Calculated properties

Task: estimate the r²SCAN result for Pt5Ag [P4/mmm].
Answer: imaginary dielectric function ε_2 (interband only) at 3 eV 11 and imaginary dielectric function ε_2 (interband only) at 5 eV 4.4

Q: What does r2SCAN+U+rVV10 give for CsKVCl₆ [No. 8]?
A: The ΔE_f is -1.8 eV atom⁻¹.

Task: estimate the r2SCAN+rVV10 result for Y₄BiTe₂Se [No. 10].
Answer: unscreened Drude plasma energy 3.46 eV, lowest principal unscreened plasma frequency 3.01 eV, energy of the lowest-lying plasmon 15.69 eV, solar absorptance α_s (opaque) 56 %, VLT (10 nm film) 57 % and width of the photon-energy range with hyperbolic dispersion 0.00 eV

Q: What does r²SCAN give for La₂YCu₂ [No. 127]?
A: The imaginary dielectric function ε_2 (interband only) at 0.5 eV is 94, the imaginary dielectric function ε_2 (interband only) at 0.75 eV is 66, the imaginary dielectric function ε_2 (interband only) at 1 eV is 48, the imaginary dielectric function ε_2 (interband only) at 1.25 eV is 37, the imaginary dielectric function ε_2 (interband only) at 1.5 eV is 23 and the imaginary dielectric function ε_2 (interband only) at 2 eV is 11.

Task: estimate the r2SCAN+rVV10 result for K₂SmTmTe₄ [No. 10].
Answer: splitting of the top two valence bands 0.00 eV

Task: estimate the r2SCAN+rVV10 shifted to the HSE06 gap result for BaEuI₄ [No. 15].
Answer: refractive index at 589 nm for light polarized at 63° to a 1.88, refractive index n_b at 589 nm 1.89 and principal refractive index at 589 nm (axis inclined 25° to c) 1.90

Q: What does r2SCAN+U give for BaV₁₀O₁₇ [No. 15]?
A: The electron effective mass m_e* at 9° from a is 6.6 mₑ, the b-axis electron effective mass is 13 mₑ and the electron effective mass along a direction 9° from the reciprocal axis c* is 14 mₑ.

Task: estimate the r²SCAN result for Ba2CuSn2F14 [C2/c].
Answer: distance between the nearest copper and fluorine atoms 1.81 Å, distance between the nearest tin and fluorine atoms 1.93 Å and distance between the nearest barium and fluorine atoms 2.55 Å

Task: estimate the r²SCAN result for Y2MnAuC [P4/mmm].
Answer: reflectance at a wavelength of 450 nm 43 %, reflectance at a wavelength of 550 nm 47 %, reflectance at a wavelength of 633 nm 42 % and reflectance at a wavelength of 650 nm 41 %

Task: estimate the r²SCAN result for Zr₅MnZn₄ [No. 123].
Answer: zirconium 4d occupation number per atom 3.4, zirconium 4d band centre (filled states only, Fermi level at zero) -1.84 eV, manganese 3d occupation number per atom 5.7, manganese 3d band centre (filled states only, Fermi level at zero) -2.59 eV, zinc 3d occupation number per atom 9.9 and zinc 3d band centre (filled states only, Fermi level at zero) -7.36 eV

Q: What does r2SCAN+rVV10 give for AgPuBr₄ [No. 12]?
A: The V_zz at the Ag nucleus is 4.36 ×10²¹ V/m² and the silver electric field gradient (EFG) asymmetry parameter is 0.44.

Q: What does r2SCAN+rVV10 give for Fr₂Li₂HfPo₄ [No. 21]?
A: The volume per atom is 40 Å^3/atom.

Task: estimate the r²SCAN result for La₂O₂(O₂) [No. 12].
Answer: band gap pressure coefficient 19.7 meV/GPa, calculated band gap volume deformation potential -2.51 eV, calculated V(∂E_g^dir/∂V) -2.60 eV and bulk modulus 127 GPa

Task: estimate the r²SCAN result for LiBH4 [Ama2].
Answer: bulk modulus K 18 GPa
In experiments on LiBH4 (Pnma), the bulk modulus is 14.5 GPa.

Q: What does r2SCAN+U give for Rb2GaNpBr6 [P21/c]?
A: The μ_Np is 3.77 μ_B.

Q: What does r²SCAN give for Ta4Nb4Pt [I4/mmm]?
A: The width of the photon-energy range with hyperbolic dispersion is 0.00 eV and the interband ε_2 averaged over 800–2500 nm is 56.